At the r2SCAN+U level, KZrVF<sub>7</sub> (space group Pnna, no. 52) shows a modulus of elasticity in shear of 27 GPa and a modulus of elasticity of 65 GPa.

According to r2SCAN meta-GGA, Na<sub>4</sub>Au<sub>3</sub>Ga (space group I4/mcm, no. 140) has a modulus of elasticity in shear of 14 GPa and a modulus of elasticity of 38 GPa.

According to r2SCAN+rVV10, KPb<sub>4</sub>S<sub>5</sub> (space group I4/m, no. 87) has a modulus of elasticity in shear of 21 GPa and a modulus of elasticity of 55 GPa.

According to r2SCAN meta-GGA, YSc2Zn (space group Pnma) has a modulus of elasticity in shear of 24 GPa and a modulus of elasticity of 63 GPa.

At the r2SCAN meta-GGA level, B1 LuTe shows a modulus of elasticity in shear of 21 GPa and a modulus of elasticity of 59 GPa.

According to r2SCAN+rVV10, PtAu<sub>2</sub>Sn<sub>4</sub> (space group C2/m, no. 12) has a modulus of elasticity in shear of 33 GPa and a modulus of elasticity of 89 GPa.

According to r2SCAN meta-GGA, SrZnB<sub>2</sub>O<sub>5</sub> (space group C2, no. 5) has a modulus of elasticity in shear of 31 GPa and a modulus of elasticity of 81 GPa.

According to r2SCAN+U, SnV<sub>3</sub>O<sub>8</sub> (space group P1, no. 1) has a modulus of elasticity in shear of 99 GPa and a modulus of elasticity of 257 GPa.

At the r2SCAN meta-GGA level, GdVO<sub>4</sub> (space group I4<sub>1</sub>/a, no. 88) shows a modulus of elasticity in shear of 61 GPa and a modulus of elasticity of 162 GPa.

At the r2SCAN meta-GGA level, MgInGaO4 (space group R3m) shows a modulus of elasticity in shear of 67 GPa and a modulus of elasticity of 177 GPa.

At the r2SCAN meta-GGA level, Cd5SeS4 (space group R3m) shows a modulus of elasticity in shear of 17 GPa and a modulus of elasticity of 46 GPa.

At the r2SCAN meta-GGA level, Ba4Nb2O9 (space group P-6) shows a modulus of elasticity in shear of 34 GPa and a modulus of elasticity of 90 GPa.

According to r2SCAN+U, CuPO<sub>4</sub> (space group C2/c, no. 15) has a modulus of elasticity in shear of 27 GPa and a modulus of elasticity of 66 GPa.

According to DFT-LDA, ordered HgSe<sub>0.5</sub>S<sub>0.5</sub> (space group P-4m2, no. 115) has a modulus of elasticity in shear of 15 GPa and a modulus of elasticity of 42 GPa.

At the r2SCAN meta-GGA level, CrIrO4 (space group Cmmm) shows a modulus of elasticity in shear of 114 GPa and a modulus of elasticity of 299 GPa.

According to r2SCAN meta-GGA, Cu<sub>7</sub>In (space group Fm-3m, no. 225) has a modulus of elasticity in shear of 48 GPa and a modulus of elasticity of 129 GPa.

At the r2SCAN meta-GGA level, Sc2GeTe4 (space group C2/m) shows a modulus of elasticity in shear of 24 GPa and a modulus of elasticity of 60 GPa.

At the r2SCAN meta-GGA level, Zr<sub>3</sub>RhO (space group Cmcm, no. 63) shows a modulus of elasticity in shear of 76 GPa and a modulus of elasticity of 197 GPa.

At the r2SCAN+rVV10 level, CuGa2AsSe2 (space group I-4m2) shows a modulus of elasticity in shear of 36 GPa and a modulus of elasticity of 93 GPa.

As measured, CuInSe2 (I-42d) has a shear modulus of 21.81 GPa (polycrystal, 295 K, from pulse-echo speeds of sound) and a Young's modulus of 58.94 GPa (polycrystal, 295 K, from pulse-echo speeds of sound). According to r2SCAN+rVV10, chalcopyrite CuInSe<sub>2</sub> (space group I-42d, no. 122) has a modulus of elasticity in shear of 23 GPa and a modulus of elasticity of 61 GPa.

At the r2SCAN+rVV10 level, Sc5SbSe4 (space group R-3m) shows a modulus of elasticity in shear of 48 GPa and a modulus of elasticity of 120 GPa.

According to r2SCAN meta-GGA, Ni<sub>4</sub>GaGe<sub>3</sub> (space group Pmc2<sub>1</sub>, no. 26) has a modulus of elasticity in shear of 69 GPa and a modulus of elasticity of 179 GPa.

According to DFT (PBEsol), ilmenite-type ZnGeO<sub>3</sub> (space group R-3, no. 148) has a modulus of elasticity in shear of 55 GPa and a modulus of elasticity of 151 GPa.

According to r2SCAN+U, Ag<sub>2</sub>CuFeO<sub>4</sub> (space group C2/m, no. 12) has a modulus of elasticity in shear of 31 GPa and a modulus of elasticity of 86 GPa.